| Crystal | Symmetry | Case | Method | Remark | Result | observed |
|---|---|---|---|---|---|---|
| C6H11AuCl2S3 | No. 19 | uniaxially strained by +1% along [001] | HSE06+D3 | - | volume per atom 12.7 Å^3/atom | unstrained C6H11AuCl2S3 (P212121): volume 12.47 Å³/atom (173 K, diffraction) |
| MnCd2 | P4/mmm | on the lattice of MnAl2 | PET-OMat-S (machine-learned potential) | - | Hill shear modulus 89.66 GPa; Hill-averaged Young's modulus 242.9 GPa; C11 498.4 GPa; C12 152.6 GPa; C13 196.7 GPa; C33 423.0 GPa | - |
| WC | Fm-3m | - | SCAN | - | volume per atom 10.3 Å^3/atom | WC (P-6m2): volume 10.32 Å³/atom (diffraction) |
| intermetallic Ni3Ag6Sn2Bi | No. 156 | - | GGA-PBEsol | - | heat of formation 0.06 eV per atom | - |
| ordered Mg0.75Zn0.25Se0.5Te0.5 | No. 25 | - | PET-OMAD-S (machine-learned potential) | - | Hill shear modulus 14.24 GPa; Hill-averaged Young's modulus 38.40 GPa; Voigt-Reuss-Hill Poisson ratio ν_VRH 0.348; longitudinal sound speed in the polycrystalline material 3.900 km s⁻¹; polycrystalline transverse sound velocity 1.880 km s⁻¹; Debye characteristic temperature from elastic data 206.2 K | - |
| MnTe (manganese telluride) | No. 194 | -2% (0001) biaxial strain | LDA | - | volume per atom 21.0 Å^3/atom | unstrained MnTe (P63/mmc): volume 25.20 Å³/atom (diffraction) |
| double perovskite Ba2MgMoO6 | - | - | PET-OMat-S (machine-learned potential) | - | volume per atom 13.7 Å^3/atom | - |
| BaSr2Ti3O9 (barium strontium titanium oxide) | No. 164 | uniaxially strained by +2.4% along [11-20] | HSE06 | - | calculated energy band gap 3.15 eV | - |
| ordered W0.75Mo0.25O3 | No. 47 | - | r²SCAN | - | calculated minimum direct band gap 0.697 eV | - |
| LaLuO3 | P3m1 | -1.6% biaxial strain in the (11-20) plane | PBEsol+D3(BJ) | - | calculated energy band gap 3.98 eV | LaLuO3 (Pnma): optical gap 5.6 eV (at an unstated temperature, on a single crystal) |
| IrCo2Ni2Si10 | R3m | - | revTPSS | doubtful: it includes the strain energy of another functional's geometry | heat of formation -0.51 eV per atom | - |
| intermetallic CaZn | No. 123 | - | optB88-vdW | - | heat of formation -0.27 eV per atom | - |
| SnTe2 | Pa-3 | +3% biaxial strain in the (111) plane, other dimensions held | HSE06 | - | strain energy 12.68 meV per atom; average in-plane stress (σxx + σyy)/2 (tensile > 0) 1.793 GPa | - |
| intermetallic IrAl2 | No. 225 | +2% axial strain along [111] at fixed cross-section | SCAN | - | average DOS within approximately ±0.2 eV of the Fermi level 0.399 states/eV per atom; ⟨vF⟩ 8.811 10⁵ m/s; strain energy 4.930 meV per atom; uniaxial normal stress (compression negative) 4.727 GPa | - |
| Hg2Mg4STe5 | No. 156 | at p = 2 GPa | GGA-PBEsol | - | average DOS within approximately ±0.4 eV of the Fermi level 0.297 states/eV per atom | - |
| intermetallic In5Sn3 | No. 123 | - | r²SCAN | - | calculated energy band gap 0.00 eV | - |
| Ag2CoI4 (silver cobalt iodide) | No. 111 | spiral order, spins rotating in 120° steps | HSE06 | - | maximum atom-resolved spin moment 2.618 μ_B; ΔE with respect to the parallel-spin start -0.452 meV per Co atom | - |
| Cr3NbHf2N6 | P3m1 | - | TM | - | magnetization M 0.63 μ_B/atom | - |
| ZnNi3S4 (zinc nickel sulfide) | No. 215 | - | GGA-PBEsol | - | average DOS within approximately ±0.2 eV of the Fermi level 0.858 states/eV per atom | - |
| intermetallic FeCo2Ni9 | No. 123 | at p = 4 GPa | MACE-MPA-0 (machine-learned potential) | - | C44 149.7 GPa; Voigt-Reuss-Hill Poisson ratio ν_VRH 0.297; longitudinal sound speed in the polycrystalline material 6.607 km s⁻¹; polycrystalline transverse sound velocity 3.553 km s⁻¹; Debye characteristic temperature from elastic data 533.6 K | - |
| Rb2CoF4 (rubidium cobalt fluoride) | No. 139 | spin polarization neglected | GGA-PBEsol | - | lattice parameter along the a axis 4.049 Å; c-axis length 13.42 Å; crystallographic density Dx 4.618 g/cm3; mean NN distance 2.205 Å | Rb2CoF4 (K2NiF4 type, I4/mmm): a = 4.135, c = 13.67 Å |
| Zr6CSb | R-3 | - | HISS | - | calculated energy band gap 0.00 eV | - |
| hexagonal B2Nb | - | sheared by +4.5% between the [1-100] and [11-20] axes | r²SCAN | - | average DOS within approximately ±0.2 eV of the Fermi level 0.333 states/eV per atom; ⟨vF⟩ 8.370 10⁵ m/s; strain energy 14.52 meV per atom; shearing stress 11.12 GPa | - |
| CuMn2InS4 (copper manganese indium sulfide) | No. 121 | - | r²SCAN | - | magnetization M 0.00 μ_B/atom | - |
| intermetallic Mg5RhCu | No. 123 | - | r²SCAN | - | average DOS within approximately ±0.2 eV of the Fermi level 0.378 states/eV per atom | - |
| LuAgMo2O8 (lutetium silver molybdenum oxide) | No. 164 | at p = 10 GPa | GGA-PBEsol | - | volume per atom 14.2 Å^3/atom | - |
| NaIn2Br3 (sodium indium bromide) | No. 71 | Imm2 ordering | HSE06 | - | energy per atom referenced to the Immm atomic arrangement 0.001 meV per atom | - |
| intermetallic TiNi2Zn3 | No. 123 | - | r2SCAN+rVV10 | - | volume per atom 12.6 Å^3/atom | - |
| Cu2Mo2O7 (copper molybdenum oxide) | No. 2 | - | HSE06 | - | heat of formation -1.49 eV per atom | - |
| post-aragonite CaCO3 | Pmmn | at 8 GPa | LDA | - | harmonic average of the effective mass of holes over crystal directions 1.305 m₀ | - |
| Hf4InC2Sb | P-6m2 | - | TPSS | doubtful: the average over energy may be far from the value at the Fermi level itself, and can even change the other way | average DOS within approximately ±0.2 eV of the Fermi level 0.334 states/eV per atom | - |
| intermetallic Ni3Ag2Cu2 | No. 12 | - | GGA-PBEsol | - | magnetization M 0.16 μ_B/atom | - |